Computed values

DFT (r2SCAN) gives Ag1 In1 Pd2 Sc4 in R-3m, #166 (-0.5% biaxial strain in the (11-20) plane) an atomic volume of 19.4 Å³/atom.
DFT-PBEsol gives Pb2 Ti5 Zn1 in I4/mmm, #139 an atomic volume of 18.1 Å³/atom.
PET-OMAD-S+D3(BJ) (machine-learned potential) gives MgGeO3 in R3 (-2.4% biaxial strain in the (0001) plane) an atomic volume of 9.2 Å³/atom. Measurements on unstrained MgGeO3 (C2/c) find a volume of 10.88 Å³/atom (293 K, diffraction).
MACE-MPA-0 (machine-learned potential) gives C1 Ge1 Si1 in I-4m2, #119 (+3% biaxial strain in the (001) plane) (remark: doubtful: it relaxed to a cell whose proportions differ from the given one's by over 8%) an atomic volume of 14.5 Å³/atom.
DFT (r2SCAN) gives C1 Ge6 Si5 in P3m1, #156 (+1.5% uniaxial strain along [0001]) an atomic volume of 20.1 Å³/atom.
rVV10 gives C1 F2 O1 S1 in P21/c, #14 (-1.5% biaxial strain in the (010) plane) an atomic volume of 14.9 Å³/atom.
DFT-PBEsol gives SrCaF4 in Cmcm an atomic volume of 17.6 Å³/atom.
vdW-DF3-opt1 predicts that Ti7W6O30 in P3 has an atomic volume of 12.2 Å³/atom.
optB86b-vdW gives krypton (Kr) in Fm-3m, #225 an atomic volume of 45.5 Å³/atom.
HSEsol gives La1 Zr1 in Pm-3m, #221 an atomic volume of 27.7 Å³/atom.
PET-MAD-S 1.6 (machine-learned potential) gives Cd1 Mg2 Te5 Zn2 in I-4m2, #119 an atomic volume of 31.8 Å³/atom.
DFT (r2SCAN) gives Fe2 Mn1 Si1 in Fm-3m, #225 an atomic volume of 10.7 Å³/atom. When it is measured, the volume is 10.92 Å³/atom (diffraction).
MACE-MPA-0 (machine-learned potential) gives Al4 Cu1 Ru1 in P4/mmm, #123 (+2.25% biaxial strain in the (001) plane) an atomic volume of 17.0 Å³/atom.
hybrid DFT (HSE06) gives Co2 W1 Zn1 in P4/mmm, #123 an atomic volume of 12.1 Å³/atom.
rev-vdW-DF2 gives alpha-krypton(II) fluoride (at 1.5 GPa) an atomic volume of 17.0 Å³/atom.
DFT (r2SCAN) predicts that C1 Mg2 N1 Ti4 in P-3m1, #164 (-3% uniaxial strain along [0001]) has an atomic volume of 14.7 Å³/atom.
hybrid DFT (HSE06) predicts that Co6 Ta5 W1 in Immm, #71 (remark: doubtful: a missing or small moment may come from starting with too little spin, or none) has an atomic volume of 13.7 Å³/atom.
DFT (r2SCAN) gives B2 Ba1 Ga2 O7 in Cmcm, #63 an atomic volume of 12.4 Å³/atom. Measurements on it find a volume of 12.36 Å³/atom (diffraction).
SG4 predicts that As1 La4 Te7 in P-4m2, #115 has an atomic volume of 29.4 Å³/atom.
WC predicts that Cd1 Na2 Se4 Si1 in I-42m, #121 has an atomic volume of 27.8 Å³/atom.
DFT-PBEsol gives Ba1 F12 Sn2 Sr1 in R-3m, #166 an atomic volume of 14.3 Å³/atom.
DFT (LDA) gives hexagonal zinc telluride in P63mc, #186 (-2% uniaxial strain along [11-20]) an atomic volume of 27.6 Å³/atom. Experimentally, unstrained ZnTe (P63mc) has a volume of 27.59 Å³/atom (diffraction).
AM05 predicts that As2 Si1 Sn1 in I-42d, #122 has an atomic volume of 23.3 Å³/atom.
PET-OMAD-S (machine-learned potential) gives trichromium dicarbide (Cr3C2) in P4/mbm, #127 (+1.5% biaxial strain in the (110) plane) an atomic volume of 8.4 Å³/atom. When unstrained Cr3C2 (Pnma) is measured, the volume is 9.02 Å³/atom (diffraction).